Calculated properties

crystal, space group, theory, remark, result, expt.
Cr2GaC, "P63/mmc, No. 194", PBE, in its own antiferromagnetic order, magnetization M 0.00 μB/atom, -
CsSbSe2, P21/c, r²SCANh, -, volume 36.9 Å3/atom, volume 35.65 Å³/atom (diffraction)